DFT results

When RhCu7Al6 (R3m) is calculated with DFT (r2SCAN), the G is 52 GPa and the elastic modulus is 140 GPa.
We ran DFT (r2SCAN) on HgZrO3 (Pnma) and found that its donor level depth EC − ED (hydrogenic model) is 1.43 meV, its effective donor Bohr radius aD is 76.2 Å and its effective static dielectric constant seen by a point charge is 66.7.
When KBaPt4 (F-43m) is calculated with DFT (r2SCAN), the computed band gap is 0.0 eV.
When LiBa3Cu5Ag (P21/m) is calculated with DFT (r2SCAN), the G is 11 GPa and the elastic modulus is 30 GPa.
When BiAs2PO6 (P-1) is calculated with r2SCAN+rVV10, the density ρ is 5.43 g/cm^3 and the E_coh is 4.38 eV per atom.
We ran r2SCANh on KBa3CuTe4 (R3m) and found that its enthalpy of formation is -1.7 eV per atom.
When SrAl2C2 (P-3m1) is calculated with DFT (r2SCAN), the density ρ is 3.90 g/cm^3, the formation energy with respect to competing phases is -4 meV atom⁻¹ and the E_coh is 5.07 eV per atom.
We ran DFT (r2SCAN) on o-zirconium(IV) nitride and found that its G is 97 GPa and its elastic modulus is 251 GPa. In experiments on Zr3N4 (Pnma), the Young's modulus is 171.5 GPa (film, mean of five paired hardness and modulus readings).
We ran r2SCAN+rVV10 on Na7AgSi8O8N8 (P1) and found that its STH binding energy is 0.87 eV and its self-trapped hole level depth is 2.01 eV.
We ran DFT (r2SCAN) on Al4V7O16 (R-3m) and found that its G is 79 GPa and its elastic modulus is 208 GPa.
We ran DFT (r2SCAN) on MgHfS2 (P63/mmc) and found that its volume is 17 A^3/atom.
When TeSe2 (C2) is calculated with r2SCAN+rVV10, the volume is 29 A^3/atom.
We ran DFT (r2SCAN) on Ruddlesden–Popper bilayer strontium ruthenate (Ccce) (remark: the magnetic order is undecided) and found that its largest local moment is 1.12 Bohr magnetons, its saturation magnetization is 0.30 T, its abs((N_↑ − N_↓)/(N_↑ + N_↓)) at EF is 100 % and its energy change from FM to the most stable non-FM ordering is 1 meV per magnetic atom.
When ScNb5C6 (C2/m) is calculated with DFT (r2SCAN), the enthalpy of formation is -0.7 eV per atom.
When Ra2Ba2CuAsS3 (P63/mmc) is calculated with DFT (r2SCAN), the enthalpy of formation is -1.8 eV per atom.
When Co20B7 (I4) is calculated with DFT (r2SCAN), the computed band gap is 0.0 eV.
We ran r2SCAN+rVV10 on As2Se3 (arsenic selenide) (C2/m) and found that its density ρ is 5.31 g/cm^3, its formation energy with respect to competing phases is 14 meV atom⁻¹ and its E_coh is 2.97 eV per atom. Experimentally, As2Se3 (amorphous) has a density of 4.62 g/cm³ (290 K). Experimentally, As2Se3 (phase not stated) has a cohesive energy of 2.93 eV per atom (heats of formation).
We ran r2SCAN+U on double perovskite LiBa2OsO6 and found that its volume is 13 A^3/atom. Experiment gives it a volume of 13.31 Å³/atom (diffraction).
We ran hybrid DFT (HSE06) on Rb3VO4 (rubidium orthovanadate) (Pnma) and found that its computed band gap is 5.5 eV.
We ran DFT (r2SCAN) on ScInTiO5 (1 0 2) (Pnma) and found that its surface energy γ is 1.0 J/m2.
We ran DFT (r2SCAN) on CaTi36Si17N18 (P-6m2) and found that its magnetization M is 0.0 Bohr magnetons per atom.
We ran r2SCAN+D4 on Al3SbTe3 (Pmm2) and found that its enthalpy of formation is -0.4 eV per atom.
When the V_Te[0] defect in Sr4CuSbTe3 (P63/mmc) (Te-rich) is calculated with r2SCAN+rVV10, the energy of formation is 4.5 eV.
We ran DFT (r2SCAN) on NbPtAl (F-43m) and found that its bulk elastic modulus is 178 GPa.